First-principles data

When C₆H₁₂Te₂ [P-1] (lattice parameters set to C₆H₁₂Se₂ values) is calculated with GW (G0W0 from r2SCAN), the calculated energy gap is 2.6 eV.
When Pb₃P₂Se₆ [P-3] (-2% strain applied along the [1-100] axis) is calculated with HSE06, the calculated energy gap is 1.3 eV.
When TiCo₅ [F-43m] is calculated with vdW-DF-cx (remark: doubtful), the calculated energy gap is 0.0 eV.
When CaGe₂O₅ [P-1] (at a pressure of 12 GPa) is calculated with HSE06, the calculated energy gap is 5.3 eV.
We ran HSE06 on Ta4AlSn [I422] (on the lattice of Ta4AlGe) and found that its calculated energy gap is 0.0 eV.
When T′-La₄Ni₃O₈ is calculated with BEEF-vdW, the calculated energy gap is 0.0 eV.
When Ga₄BP₅ [R3m] (at a pressure of 6 GPa) is calculated with HSE06, the calculated energy gap is 1.5 eV.
We ran HSE12s on TiNi₂Al₅ [P2/m] and found that its calculated energy gap is 0.0 eV.
When Ti2Ta2SSe7 [P3m1] is calculated with optB88-vdW, the calculated energy gap is 0.0 eV.
When Bi₅As₄Te [Immm] is calculated with BEEF-vdW, the calculated energy gap is 0.0 eV.
We ran HSE06 on CdIn₄Se₇ [C2/c] (lattice parameters set to CdGa₄Se₇ values) and found that its calculated energy gap is 1.4 eV.
We ran r2SCAN+rVV10 on Ti₃AsO₂ [P-3m1] (lattice parameters set to Ti₃PO₂ values) and found that its calculated energy gap is 0.0 eV.
When BaCo2Si [P63/mmc] is calculated with rMS-RPBEl, the calculated energy gap is 0.0 eV.
We ran B3LYP on Li₂PbNb₂O₇ [I4/mmm] and found that its calculated energy gap is 3.1 eV.
When Ba₃NbO₅ [Immm] is calculated with vdW-DF-C09, the calculated energy gap is 0.0 eV.
We ran GW (G0W0 from r2SCAN) on beta-SnS and found that its calculated energy gap is 0.8 eV. Measurements on SnS (alpha-SnS, orthorhombic Pnma) find a band gap of 1.05 eV.